Simulation summary

r2SCAN gives Sn5As6 [P-3m1, No. 164] (nonmagnetic calculation) a volume of 26.6 Å^3/atom.
r2SCAN predicts that Cs2NaLuH6 [Fm-3m, No. 225] has a volume of 19.1 Å^3/atom.
r2SCAN gives Rb2VPN4 [F-43m, No. 216] a volume of 15.3 Å^3/atom.
r2SCAN gives Zr3Ta8C7 [C2/m, No. 12] a volume of 13.7 Å^3/atom.
r2SCAN+rVV10 predicts that NdSiTe [P4/nmm, No. 129] has a volume of 26.4 Å^3/atom.
In the lab, AgCuO2 (R-3m) shows a volume of 12.39 Å³/atom (diffraction). r2SCAN predicts that AgCuO2 [P6_3/mmc, No. 194] (nonmagnetic calculation) has a volume of 11.7 Å^3/atom.
r2SCAN gives MgMn6Si6 [P6/mmm, No. 191] a volume of 13.1 Å^3/atom.
r2SCAN+rVV10 gives PbTa2N2Cl6 [C2/m, No. 12] a volume of 21.9 Å^3/atom.